DFT results

Q: What does rVV10 give for Bi_Se (next to 3 Ta) in HfTaS2Se2 (No. 8) (1 out of 12)?
A: The substitution energy is 2.01 eV.

Task: estimate the PET-OMAD-S (machine-learned potential) result for Se_Te (site 2 of 2) in La6GeTe3S2 (No. 12) (1 out of 9).
Answer: substitution energy -0.75 eV

Q: What does r²SCAN give for YBiO4 (No. 15)?
A: The m_h* (harmonic average over directions) is 3.309 mₑ.

In experiments on Ag2GeS3 (Cmc21), a = 11.788, b = 7.075, c = 6.343 Å (300 K, synchrotron powder XRD, on the paper's own axes).
Q: What does HSE give for Ag2GeS3 (No. 36)?
A: The unit cell dimension a is 11.96 Å, the unit cell dimension b is 7.067 Å and the unit cell dimension c is 6.444 Å.

Task: estimate the HSE result for the (100) surface of MgLaNO (No. 29) (8.5 Å thin film).
Answer: ionization potential 4.03 eV

Task: estimate the HSE result for the (010) surface of WCo5Pt6 (No. 65) (11.3 Å thin film).
Answer: theoretical band gap 0.00 eV

Q: What does r²SCAN give for Y2SiGe2 (C2/m)?
A: The unit cell dimension a is 7.408 Å, the unit cell dimension b is 8.450 Å, the unit cell dimension c is 3.968 Å, the mass density is 5.565 g/cm3, the mean distance to the closest neighbouring atom is 2.758 Å and the average distance from Ge to its 8 nearest neighbors is 2.877 Å.

Q: What does optB88-vdW give for Ga4Al4ON7 (No. 8) (closely spaced dopants) (remark: doubtful: it includes the strain energy of another functional's geometry)?
A: The pair interaction energy (negative = attractive) is 0.457 eV.